Computed values

At the rigid-ion Morse (force field) level, ordered Zr0.5Ti0.5O2 in I-4m2 (-1.2% strain applied along the [110] axis) shows an average volume per atom of 12.9 A^3/atom.
At the WC level, Sc2Ga3BN6 in Cm (with the lattice vectors of Sc2Al3BN6) shows a calculated minimum direct band gap of 2.245 eV.
According to PET-OMat-S (machine-learned potential), ordered Sn0.125Ge0.125Si0.75 in Cm (Cm atomic arrangement with 50% mixed pairs) has a relative energy vs. P-42m ordering of -2.468 meV per atom.
According to PBE, Hg2AsF in P-6m2 (+1.5% biaxial strain in the (0001) plane) has an average volume per atom of 25.2 A^3/atom.
According to r2SCAN, GeNbCSn in Pmm2 has an average DOS within approximately ±0.2 eV of the Fermi level of 0.540 states/eV per atom and an average band velocity magnitude at EF of 4.255 10⁵ m/s.
According to MACE-MPA-0 (machine-learned potential), In3Ga3Sb2As4 in Pm has a bulk modulus B of 48 GPa.
According to LDA, InGaO3 in R32 ((0001)-plane biaxial strain: +1%) has an average volume per atom of 11.1 A^3/atom. In the lab, unstrained InGaO3 (P63/mmc) shows a volume of 11.42 Å³/atom (diffraction).
At the PBE level, a sheet of MoTe2 shows an ionization potential (IP) of 4.89 eV.
According to PBE, half-Heusler MnPdSb in F-43m (spins alternating (111) planes) has an average DOS within approximately ±0.4 eV of the Fermi level of 0.532 states/eV per atom, a maximum local spin moment of 3.978 μB and a total energy relative to the ferromagnetically initialized calculation of 162.0 meV per Mn atom. In the lab, MnPdSb (half-Heusler, F-43m) shows an ordered moment of 3.95 μB (for Mn, spin moment only, XMCD sum rules).
According to SevenNet-0 (machine-learned potential), zirconium orthogermanate (ZrGeO4) in P21212 (remark: without LO-TO splitting) has a highest phonon wavenumber at q = 0 (without LO–TO splitting) of 727 1/cm. Experimentally, ZrGeO4 (I41/a) has a highest zone-centre phonon of 802 cm⁻¹ (powder, Raman spectroscopy).
According to PBE, CdCuSn2O6 in R3 has a softest optical mode frequency at q = 0 (negative if unstable) of 102.9 1/cm.
According to HSEsol, NaOH in R3m (+0.75% shear strain between [0001] and [11-20]) has a calculated band gap of 5.16 eV.
According to LDA, brookite titania in Pbca has an E_form of -3.40 eV per atom. Measurements on it find a formation enthalpy of -941.8 kJ/mol (brookite, 298 K).
According to PBE0, cubic cadmium(II) sulfide in F-43m (at 3 GPa) has a calculated band gap of 2.70 eV. In experiments on CdS (sphalerite, F-43m) at ambient pressure, the band gap is 2.4 eV.
At the PBE+U level, Mg3NiCr8O16 in Cm shows an E_form of -2.49 eV per atom.
According to rev-vdW-DF2, GaBP2 in P-6m2 has an a-axis lattice constant of 3.619 Å, a c lattice constant of 7.279 Å, a crystal density of 2.866 g/cm³ and an average nearest-neighbor distance of 2.089 Å.
At the WC level, Sn2HfSiO8 in P2 shows a calculated band gap of 2.35 eV.
At the PET-MAD-S 1.6 (machine-learned potential) level, Mg6SeTe5 in Cm shows a bulk modulus B of 37 GPa.
According to HSE06@PBE, PbSe in Cmcm (at 1 GPa) (remark: doubtful: the k-points may have missed a band edge, or a crossing of bands) has a calculated band gap of 1.08 eV. In experiments on PbSe (Fm-3m) at ambient pressure, the band gap is 0.27 eV (powder, diffuse reflectance).
At the PBE level, ordered In0.5Al1.5O3 in R-3 (with the lattice vectors of InGa3O6) shows an average nearest-neighbor distance of 1.980 Å and an average distance from the Al site to its 6 nearest neighbors of 2.033 Å.
At the PBEsol level, NiRu in P4/mmm (with the lattice vectors of NiFe) shows an elastic constant C13 of 371.0 GPa, an elastic constant C33 of 564.9 GPa, an elastic constant C44 of 273.5 GPa, a maximum local spin moment of 0.000 μB, a Hill-averaged Poisson ratio of 0.319 and an aggregate compressional wave velocity VP of 7.542 km/s.
According to r2SCAN, Ta3AlC2 in P63/mmc ((0001)-plane biaxial strain: -1%) has an average DOS within approximately ±0.4 eV of the Fermi level of 0.158 states/eV per atom.
At the PET-OMAD-S+D3(BJ) (machine-learned potential) level, NaLiTaNbO6 in R3 ((0001)-plane biaxial strain: -2.4%) shows a ΔE vs. the undeformed cell of 9.432 meV per atom and a mean in-plane normal stress in the tension-positive convention of -5.936 GPa.
At the GLLB-SC level, cubic Cs3Sb in Fm-3m (+2.4% biaxial strain in the (110) plane) shows a calculated minimum direct band gap of 2.492 eV. Experiment gives unstrained Cs3Sb (alloy, Fd-3m) a band gap of 1.6 eV (300 K).